Calculated properties

* C2H8CoN2O4Te2 (P21/c, No. 14), under 8 GPa pressure: r²SCAN+rVV10 mean atomic volume 10.4 Å³/atom
* RhLaSi2 (Cmcm, No. 63), +2% [010] uniaxial strain: DFT-r2SCAN mean atomic volume 19.4 Å³/atom
* CoPt3Fe4 (C2/m, No. 12): DFT-r2SCAN mean atomic volume 13.4 Å³/atom
* NiCoTa2Si2 (R-3m, No. 166): DFT-PBEsol mean atomic volume 15.1 Å³/atom
* uranium dodecaboride (Fm-3m, No. 225): DFT-r2SCAN mean atomic volume 7.9 Å³/atom [experiment: volume 8.01 Å³/atom (diffraction)]
* WMnMg2O6 (P21/c, No. 14), ferromagnetic (001) planes stacked antiferromagnetically: GAM mean atomic volume 11.2 Å³/atom
* wurtzite-derived Zn2PN3: PET-OMAD-S (machine-learned potential) mean atomic volume 10.4 Å³/atom
* SnPb3S4 (Cmmm, No. 65), under 1.5 GPa pressure: DFT-r2SCAN mean atomic volume 25.5 Å³/atom